Calculated properties

Task: estimate the HSE06 result for monoclinic Mg3Ru(SO4)4 (space group No. 12).
Answer: volume 11 Å³/atom

Task: estimate the r2SCAN result for orthorhombic W18Si36H (space group No. 25) (spin polarization neglected).
Answer: volume 13 Å³/atom

Task: estimate the r2SCAN result for tetragonal Ba26EuGe12O3 (space group No. 87).
Answer: volume 36 Å³/atom

Q: What does r2SCAN give for cubic Ti(CO3)2 (titanium(IV) carbonate) (space group No. 205)?
A: The volume is 12 Å³/atom.

Q: What does r2SCAN+rVV10 give for rhombohedral CaTh2N3F (space group No. 166)?
A: The volume is 16 Å³/atom.

Q: What does r2SCAN give for triclinic Ba7Sr6Hg(O2)14 (space group No. 2)?
A: The volume is 16 Å³/atom.

Task: estimate the r2SCAN+rVV10 result for 1T-VSe2 (space group P-3m1) (no spin).
Answer: volume 20 Å³/atom

Q: What does r2SCAN give for Ta14Te7Se19 (space group R3)?
A: The volume is 23 Å³/atom.

Q: What does r2SCAN give for hexagonal ZrMo3N6 (space group No. 193)?
A: The volume is 10 Å³/atom.

Q: What does r2SCAN give for cubic MoCoGe (space group No. 216)?
A: The volume is 15 Å³/atom.

Q: What does r2SCAN+rVV10 give for Cs2ScCuP2 (space group P-4m2)?
A: The volume is 27 Å³/atom.

Task: estimate the r2SCAN result for trigonal KSc29Zr6As28Te14 (space group No. 147).
Answer: volume 26 Å³/atom

Task: estimate the r2SCAN result for ScTiSi (space group P-62m).
Answer: volume 18 Å³/atom

Task: estimate the r2SCAN+rVV10 result for tetragonal In4PbBi2Te (space group No. 99).
Answer: volume 30 Å³/atom

Task: estimate the r2SCAN result for Lu2Si2O7 (space group Fd-3m).
Answer: volume 10 Å³/atom
Measurements on Lu2Si2O7 (C2/m) find a volume of 12.51 Å³/atom (293 K, diffraction).

Task: estimate the r2SCAN result for rhombohedral Zr3C2Cl2 (space group No. 166).
Answer: volume 17 Å³/atom

Q: What does r2SCAN give for orthorhombic ScCu (space group No. 62)?
A: The volume is 18 Å³/atom.
When ScCu (Pm-3m) is measured, the volume is 17.26 Å³/atom (diffraction).

Task: estimate the r2SCAN+rVV10 result for rhombohedral Pb2Se3 (space group No. 166).
Answer: volume 27 Å³/atom

Q: What does LDA give for tetragonal BaThSbS (space group No. 129)?
A: The volume is 30 Å³/atom.

Q: What does r2SCAN give for tetragonal CsCu6O8 (space group No. 137)?
A: The volume is 21 Å³/atom.

Task: estimate the r2SCAN result for full-Heusler Pd2MnGe.
Answer: volume 15 Å³/atom

Q: What does r2SCAN give for Ag2ZrSiO5 (space group Pnma) (no spin)?
A: The volume is 13 Å³/atom.

Task: estimate the HSE06 result for trigonal Ni4Ta2O9 (space group No. 165).
Answer: volume 11 Å³/atom

Q: What does r2SCAN+U give for triclinic Lu2Bi2Te2O9Cl2 (space group No. 1)?
A: The volume is 16 Å³/atom.